| crystal | symmetry | expt. | method | remark | calculated energy gap [eV] |
|---|---|---|---|---|---|
| antimony sesquioxide | #12 | Sb2O3 (Fd-3m): optical gap = 4.0 eV (roughly, for indirect transitions, at an unstated temperature, by optical measurements) | r2SCAN+rVV10 | - | 3.0 |
| SrBC3N3 | R-3c | - | r²SCAN | - | 2.0 |
| SbI$_{3}$Br$_{2}$Cl$_{6}$ | #2 | - | HSE06 | - | 2.1 |
| SrPtBr$_{6}$ | #166 | - | HSE06 | - | 1.9 |
| RbSm2CuSe4 | Cmcm | - | r²SCAN | 4f levels left out | 1.0 |
| MgPtTe | F-43m | - | HSE06 | - | 0.0 |
| Ga$_{2}$GeSe$_{2}$ | #156 | - | DD-RSH-CAM with spin-orbit coupling | - | 1.2 |
| Ag2SrSiSe4 | I222 | - | HSE06 | - | 1.0 |
| NaAu(CN)2 | R-3m | - | HSE06 | - | 3.1 |
| K$_{3}$Ag$_{3}$As$_{2}$ | #166 | - | HSE06 | - | 1.8 |
| CeThO$_{4}$ | #123 | - | HSE06 | - | 3.2 |
| ordered Hg$_{0.25}$Zn$_{0.75}$O | #4 | - | HSE06 | - | 2.0 |
| Ba7PbCl16 | Pm | - | HSE06 | - | 5.6 |
| La$_{4}$Zn$_{3}$Sb$_{8}$ | #115 | - | r2SCAN+rVV10 | - | 0.0 |
| lithium aluminum molybdate | #148 | - | r2SCAN+U | - | 4.7 |
| triclinic calcium arsenate fluoride apatite | - | - | r²SCAN | - | 5.1 |